DFT results

- Fe3Mn (P4/mmm): GGA-PBEsol magnetic moment 1.72 μB per atom
- AlInMnNi (P4/mmm): r2SCAN meta-GGA magnetic moment 0.79 μB per atom
- AlB2Mn2 MAB phase: GGA-PBEsol magnetic moment 0.13 μB per atom
- GeNi2O4 (Fd-3m): RPBE magnetic moment 0.55 μB per atom
- NbTi3O8 (C222): GGA-PBE magnetic moment 0.04 μB per atom
- L12 NiPt3: r2SCAN meta-GGA (remark: doubtful) magnetic moment 0.45 μB per atom
- Co4TiW (F-43m): GGA-PBE magnetic moment 0.27 μB per atom
- GaTe8V4 (F-43m): HSE06 hybrid DFT magnetic moment 0.54 μB per atom
- L12 FeNi3 (Pm-3m): GGA-PBE magnetic moment 1.18 μB per atom; vs expt.: saturation moment per atom 1.22 μB (single crystal, 300 K, atomically ordered, volume magnetization)
- Ba2CoMnO6 (P4/mmm): GGA-PBEsol magnetic moment 0.55 μB per atom
- CoLa2O6Ti (Fm-3m): vdW-DF-C09 magnetic moment 0.10 μB per atom
- Ni9PtRu2 (P4/mmm): GGA-PBE magnetic moment 0.64 μB per atom
- spinel Ga2MnO4: r2SCAN meta-GGA (remark: not the ground state) magnetic moment 0.71 μB per atom
- CrN4Zr3 (R-3m): GGA-PBE (remark: doubtful) magnetic moment 0.25 μB per atom
- ordered W0.5Mo0.5Co3 (P-6m2): GGA-PBE magnetic moment 0.23 μB per atom
- ErS (Fm-3m): GGA-PBEsol (remark: not the ground state) magnetic moment 1.10 μB per atom
- L12 MnPt3 (Pm-3m), pressurized to 3 GPa: DFT-LDA magnetic moment 1.01 μB per atom; vs expt.: MnPt3 (Cu3Au type, Pm-3m) at ambient pressure: saturation moment per atom 1.03 μB (77 K)
- FeIr2Ni (P-6m2): GGA-PBEsol magnetic moment 0.31 μB per atom
- Ca6Mg17Mn6 (Fm-3m): GGA-PBE magnetic moment 0.78 μB per atom
- O6Pb2RuZr (R3m): LAK magnetic moment 0.20 μB per atom
- Mg4Mn6O13 (I-43m): PBE+U magnetic moment 1.04 μB per atom
- BaCuFeO5Y (P4mm), -1.5% (001) biaxial strain: DFT-LDA magnetic moment 0.49 μB per atom
- MnO6Sr2Ti (P4/mmm), pressurized to 8 GPa: PBE+U (remark: not the ground state) magnetic moment 0.30 μB per atom
- VSn2S6 (P-3m1): DFT-LDA magnetic moment 0.12 μB per atom
- MnNaO2 (P-1), -1% (001) biaxial strain: GGA-PBEsol magnetic moment 0.00 μB per atom
- Ge2HfV (R-3m), with the lattice vectors of HfTiGe2: LDA (VWN) magnetic moment 0.15 μB per atom
- IrCoAl2 (P21): GGA-PBE magnetic moment 0.12 μB per atom
- CoFeNi (Imm2): r2SCAN+rVV10 magnetic moment 1.78 μB per atom; vs expt.: Fe0.333Co0.333Ni0.333 (alloy, Fm-3m): saturation moment per atom 1.702 μB (5 K, SQUID magnetometry)
- Bi2Fe2Rb (I4/mmm), ferromagnetic (001) planes stacked antiferromagnetically: r2SCAN meta-GGA magnetic moment 0.00 μB per atom
- Fe2NiPd (P4/mmm), +1.5% (001) biaxial strain: GGA-PBEsol magnetic moment 1.63 μB per atom
- Se4SnV (P-3m1): PBE+D3(BJ) magnetic moment 0.18 μB per atom
- CoMnNiPt (P4mm): SCAN magnetic moment 1.67 μB per atom